First-principles data

Crystal, Symmetry, System, Functional, Remark, Result, experiment
rhombohedral HfZrC2, R-3m, "nitrogen on the carbon site, 1-in-14 replacement", PBEsol, -, density of states within about 0.4 eV of the Fermi level 0.147 states/eV per atom, -
GaAl2Bi3, Imm2, -, PBEsol, -, volume 32 Å³ per atom, -
hexagonal Ge3C, P6_3mc, "neutral copper in an interstitial position, 32-atom supercell, Ge-rich conditions", PBEsol, -, formation energy 1.8 eV, -
tetragonal Ge4SnSiN8, I-4, -, PET-MAD-S 1.6 (machine-learned potential), -, bulk modulus 203 GPa, -
orthorhombic Cd2Zn2SnGeO8, Pmm2, -, PBE, -, formation energy -1.4 eV per atom, -
monoclinic TiMoS4, Cm, "2D sheet, 1-layer-thick film", PBE, -, density of states within about 0.2 eV of the Fermi level 0.539 states/eV per atom, -
(11-20) hexagonal RhCu surface, P-6m2, 4.0 Å thick film, PBE, -, density of states within about 0.2 eV of the Fermi level 1.368 states/eV per atom, -
Li2TaNbO6, R-3, -, PBE, -, electron effective mass 0.62 electron masses, -
hexagonal KAlGeO4, P6_3, -, PBE+D3, -, calculated band gap 3.7 eV, -
orthorhombic KCuS2, Cmcm, -, PBEsol, doubtful, hole mass (harmonic mean over directions) 1.557 m_e, -
rock-salt SnTe, Fm-3m, "(001) surface, 15.7 Å film", HSE06, -, calculated smallest direct gap 0.482 eV, "bulk SnTe (rock salt, Fm-3m): band gap 0.18 eV"
(100) monoclinic NiAl surface, C2/m, 10.7 Å thick film, r2SCAN, -, density of states within about 0.2 eV of the Fermi level 0.564 states/eV per atom, -